DFT results

crystal	symmetry	system	functional	remark	volume [Å3/atom]	expt.
C6H4N2O	P21/c	at 0.5 GPa	HSE06+D3	-	10	C6H4N2O (P21/c) at ambient pressure: volume 10.66 Å³/atom (295 K, diffraction)
Ti$_7$Fe$_4$Co$_2$ intermetallic	No. 12	at p = 6 GPa	r2SCAN	doubtful	13	-
Ti$_2$Al$_7$ intermetallic	No. 69	-	r2SCAN	-	16	-
HfPt7	I4/mmm	-	GFN1-xTB (tight binding)	-	18	-
La2IrO5	I4/m	+0.8% biaxial strain in the (100) plane	PBEsol	-	15	-
V$_2$ReAl intermetallic	No. 131	-	r2SCAN	-	14	-
A15 Nb	-	-	OFR2	-	18	Nb (Im-3m): volume 18.56 Å³/atom (diffraction)
TiMo4Cu	F-43m	-	r2SCAN	-	16	-
TaWMoN$_3$ (tantalum tungsten molybdenum nitride)	No. 146	uniaxially strained by +1.5% along [0001]	MACE-MPA-0 (machine-learned potential)	-	10	-
Sr$_2$AuSn intermetallic	No. 38	-	rev-vdW-DF2	doubtful: it relaxed to a cell whose proportions differ from the given one's by over 8%	32	-
BaTlO3	Pm-3m	-	MACE-MPA-0 (machine-learned potential)	-	17	-
CdZn$_6$Se$_7$ (cadmium zinc selenide)	No. 160	(0001) biaxial strain, ε = -0.75%	PBEsol	-	23	-
C$_{10}$H$_5$ClS$_3$	No. 2	-	HSE06+D3	-	14	-
As$_2$F$_{12}$Zn	No. 2	at p = 1.5 GPa	r2SCAN+D3(BJ)	-	11	-
ordered Hf$_{0.5}$Ti$_{0.5}$TaSi$_2$	No. 47	-	PBEsol	-	16	-
Na2ScInCl6	R3	R3 order with 25% unlike pairs	SevenNet-0 (machine-learned potential)	-	27	-